Calculated properties

Ag₂Ga₂GeO₆ in C2/m, monoclinic / SCAN / mean atomic volume 13 Å³ per atom
AlPtCu₄ in F4̄3m, cubic / MS1 / mean atomic volume 12 Å³ per atom
argutite (germanium dioxide), -2.25% (110) biaxial strain / PET-OMAD-S (machine-learned potential) / mean atomic volume 9 Å³ per atom [observed: unstrained GeO2 (P42/mnm): volume = 9.22 Å³/atom (diffraction)]
chalcopyrite magnesium germanium phosphide, under uniaxial strain of +1.6% in the [001] direction / LDA / mean atomic volume 22 Å³ per atom
Mo2Ag2Cu in I4mm, +2.4% uniaxial strain along [001] / r²SCAN / mean atomic volume 15 Å³ per atom
ScAuAg in I4mm / PET-OMat-S (machine-learned potential) / mean atomic volume 19 Å³ per atom
beta-beryllium oxide, under uniaxial strain of +3% in the [100] direction / r2SCAN+D3(BJ) / mean atomic volume 7 Å³ per atom [observed: unstrained BeO (P42/mnm): volume = 6.97 Å³/atom (diffraction)]
tetragonal scheelite BiVO4 in I41/a, -1% biaxial strain in the (001) plane / r2SCAN+D3(BJ)-ATM / mean atomic volume 12 Å³ per atom [observed: unstrained BiVO4 (Pbcn): volume = 13.46 Å³/atom (diffraction)]
RuSn in Pm3̄m, cubic / WC / mean atomic volume 17 Å³ per atom
Y₂ZnAl in Fm3̄m, cubic / LDA / mean atomic volume 22 Å³ per atom
ZnCN2 in R-3m / PET-MAD-S 1.6 (machine-learned potential) / mean atomic volume 11 Å³ per atom [observed: ZnCN2 (I-42d): volume = 13.16 Å³/atom (293 K, diffraction)]
ordered Sn₀.₅Si₀.₅O₂ in I4̄, tetragonal, under uniaxial strain of -1.2% in the [100] direction / HSE06 / mean atomic volume 18 Å³ per atom
CdHg₂ZnTe₄ in R3m, rhombohedral / HSE06 / mean atomic volume 34 Å³ per atom
ordered InSe₀.₅S₀.₅ in P3m1, trigonal / r2SCAN+D3(BJ)-ATM / mean atomic volume 28 Å³ per atom
Hf₂ZrIr₆Pt₃ in C2/m, monoclinic / r²SCAN / mean atomic volume 16 Å³ per atom
Ba₂SrRuO₆ in I4/m, tetragonal, -1.5% (001) biaxial strain / SOGGA11 (remark: not the ground state) / mean atomic volume 16 Å³ per atom
MnAlSn in Pnma, orthorhombic / PBEsol / mean atomic volume 15 Å³ per atom
CoPdZn10 in C2/m / PET-OMat-S (machine-learned potential) / mean atomic volume 14 Å³ per atom
SrAg₂GaSn in C2, monoclinic / optPBE-vdW / mean atomic volume 24 Å³ per atom
Mo2Al3 in P4/m / AM05 / mean atomic volume 15 Å³ per atom
ordered Sn₀.₃Ge₀.₆Si₀.₁ in R3m, rhombohedral / rev-vdW-DF2 / mean atomic volume 27 Å³ per atom
Cd₅HgS₂Te₄ in P3m1, trigonal / HSE06 / mean atomic volume 32 Å³ per atom
In₅AlN₆ in P3m1, trigonal / HISS / mean atomic volume 14 Å³ per atom
SrNi₂Ga₃ in P6/mmm, hexagonal / PET-OMat-S (machine-learned potential) / mean atomic volume 17 Å³ per atom